tetragonal Ta-V compound TaV2 (I4/mmm, tetragonal); HSE; volume 15 Å³ per atom [observed: TaV2 (Fd-3m): volume = 15.29 Å³/atom (diffraction)]
LaYTa2O8 (C2); PBE0-1/3; volume 13 Å³ per atom
GaTiO (P4/nmm); r²SCAN; density 5.269 g/cm³; mean distance to the nearest neighbour 1.826 Å; lattice constant a 3.683 Å; lattice constant c 6.207 Å; mean distance from the Ga site to its 5 nearest neighbours 2.499 Å
W3Mo (P4/mmm); GGA-PBEsol (remark: without LO-TO splitting); highest zone-center phonon frequency 247 cm⁻¹
orthorhombic Ta-W-Pd compound TaWPd6 (Cmmm, orthorhombic); PBEsol+DMFT; largest lasting moment of a d shell in the paramagnet 0.025 μB; largest instantaneous moment of a d shell 0.781 μB; mass enhancement of the quasiparticles 1.016
tetragonal Ba1 Cu2 S4 Si1 (I-42m, tetragonal); DFT-LDA; lowest optical phonon at the zone centre (negative if imaginary) 58.07 cm⁻¹
tetragonal zirconium titanium nickel germanide (ZrTiNi2Ge4) (P4mm, tetragonal), at 20 gigapascals; MACE-MPA-0 (machine-learned potential) (remark: without LO-TO splitting); highest zone-center phonon frequency 325 cm⁻¹
tetragonal rubidium chloride (RbCl2) (I4/mmm, tetragonal); B1WC; volume 36 Å³ per atom
rhombohedral Ge1 O8 Si3 (R-3, rhombohedral); rev-vdW-DF2; formation energy -2.3 eV per atom
Sr4O3F2 (C2/m); r²SCAN (remark: doubtful); hole mass (harmonic mean over directions) 2.252 m_e
orthorhombic barium magnesium oxide (BaMg2O3) (Immm, orthorhombic); DFT-LDA; formation energy -2.9 eV per atom
cubic Ti-Rh compound TiRh3 (Pm-3m, cubic); r²SCAN; density of states within about 0.2 eV of the Fermi level 0.867 states/eV per atom; mean Fermi velocity 4.248 10⁵ m/s; Drude plasma energy (mean over directions) 6.184 eV; resistivity times mean free path, ρλ (mean over directions) 7.167 10⁻¹⁶ Ω m²
triclinic La1 Nb1 O6 Sr1 Zn1 (P1, triclinic), same cell size and shape as BaLaZnNbO6; r²SCAN; lowest optical phonon at the zone centre (negative if imaginary) 26.84 cm⁻¹
zinc-blende SiGe (F-43m), +1% uniaxial strain along [110], other dimensions held; Tersoff (force field); energy relative to the unstrained cell 1.117 meV/atom; uniaxial stress, positive in tension 1.674 GPa
tetragonal aluminium niobate (I4_1md, tetragonal), sheared by +0.75% between the [001] and [100] axes; MACE-MPA-0 (machine-learned potential); lowest optical phonon at the zone centre (negative if imaginary) 114.9 cm⁻¹
hexagonal tantalum monocarbide (P-62m, hexagonal); GGA-PBEsol; density of states within about 0.4 eV of the Fermi level 0.548 states/eV per atom